{"formula": "PtBr4 (platinum tetrabromide)", "sg": "I4_1/a, No. 88", "case": "gap: HSE06, wavelength: 589, thickness: 500", "xc": "r2SCAN+rVV10 with independent particles and HSE06's gap", "electronic permittivity by independent particles": 7.35}
{"formula": "Ta3U", "sg": "Fm-3m, No. 225", "xc": "r2SCAN", "net magnetic moment [μB/atom]": 0.00}
{"formula": "LaCo4B", "sg": "P6/mmm", "xc": "PBE", "largest atomic moment [μB]": 1.66, "magnetisation [T]": 0.51, "size of the spin polarisation at Fermi level [%]": 69, "lead of parallel spins over the best other order [meV per magnetic atom]": 26, "measured": "saturation moment per atom = 0.533 μB (CeCo4B type)"}
{"formula": "Cs2ZrCl6", "sg": "Fm-3m", "xc": "r2SCAN", "theoretical band gap [eV]": 4.10, "measured": "Cs2ZrCl6 (Fm-3m): optical gap = 4.77 eV (nanostructure, UV-visible absorption onset)"}
{"formula": "Tl2Hg3S4", "sg": "C2/c", "xc": "r2SCAN", "density [g/cm³]": 7.82, "energy above competing phases [meV/atom]": -8, "cohesive energy [eV/atom]": 2.24}
{"formula": "VTaB2", "sg": "Amm2, No. 38", "xc": "r2SCAN", "density [g/cm³]": 10.35, "energy above competing phases [meV/atom]": 30, "cohesive energy [eV/atom]": 7.12, "states at Fermi level [per eV per atom]": 0.25}
{"formula": "OsLiF6", "sg": "R-3, No. 148", "xc": "a test of r2SCAN's magnetic order (no splitting calculated)", "mean altermagnetic splitting in HSE06 [eV]": 0.000}
{"formula": "MnPb2SiO6", "sg": "P2_1, No. 4", "xc": "r2SCAN+U", "largest atomic moment [μB]": 2.55, "magnetisation [T]": 0.00, "lead of parallel spins over the best other order [meV per magnetic atom]": -72}
{"formula": "NHCl4", "sg": "P2_1/m, No. 11", "xc": "r2SCAN+D4", "formation energy [eV/atom]": 0.02}
{"formula": "TaBi2O5Br", "sg": "C2/m, No. 12", "xc": "r2SCANh", "theoretical band gap [eV]": 2.82}
{"formula": "KAuO2", "sg": "Cmcm", "xc": "HSE06", "theoretical least direct gap [eV]": 3.73}
{"formula": "PbMg2F6", "sg": "Fm-3m", "xc": "HSE06", "theoretical band gap [eV]": 6.76}
{"formula": "PtNiSi", "sg": "Pnma, No. 62", "xc": "r2SCAN", "density [g/cm³]": 12.39, "energy above competing phases [meV/atom]": 24, "cohesive energy [eV/atom]": 5.63, "states at Fermi level [per eV per atom]": 0.16}
{"formula": "CaRbAs", "sg": "P4/nmm, No. 129", "case": "start: HSE06", "xc": "G₀W₀@HSE06", "least direct gap by G0W0 from HSE06 [eV]": 2.89, "excess of the least direct gap over the band gap by G0W0 from HSE06 [eV]": 0.17}
{"formula": "MnWB2", "sg": "Amm2, No. 38", "xc": "r2SCAN", "net magnetic moment [μB/atom]": 0.00}
{"formula": "CsRbPtC2", "sg": "P-3m1", "xc": "r2SCAN+rVV10", "bulk modulus [GPa]": 41}
{"formula": "Ni2NdSi2", "sg": "I4/mmm, No. 139", "xc": "PBE", "volume [Å³/atom]": 15.8, "measured": "volume = 15.53 Å³/atom (diffraction)"}
{"formula": "NiSc4Si5", "sg": "Pmmn, No. 59", "xc": "PBE", "energy above competing phases [meV/atom]": 29, "cohesive energy [eV/atom]": 5.18, "states at Fermi level [per eV per atom]": 0.55}
{"formula": "LiAuC2", "sg": "P-6m2", "xc": "r2SCAN", "net magnetic moment [μB/atom]": 0.00}
{"formula": "IrCo2NbH", "sg": "P4_2/mmc, No. 131", "xc": "r2SCAN", "net magnetic moment [μB/atom]": 0.19}
{"formula": "Mn3Zn3SiAs2", "sg": "Amm2", "xc": "r2SCAN", "density [g/cm³]": 6.16, "energy above competing phases [meV/atom]": 225, "cohesive energy [eV/atom]": 2.79, "states at Fermi level [per eV per atom]": 0.30}
{"formula": "V4Mg3O11", "sg": "Fmm2, No. 42", "xc": "the learned potential PET-OMATPES, at its own relaxed structure and not DFT's", "volume in a learned potential, at its own relaxed structure [Å³ per atom]": 13.17, "formation energy in a learned potential, at its own relaxed structures [eV per atom]": -2.685, "energy above rivals in a learned potential, at its own relaxed structures [meV per atom]": 64}
{"formula": "PbGeF8", "sg": "R-3, No. 148", "xc": "r2SCAN", "formation energy [eV/atom]": -2.29}
{"formula": "Rb3VO4", "sg": "Pmn21", "xc": "r2SCAN", "volume [Å³/atom]": 21.3}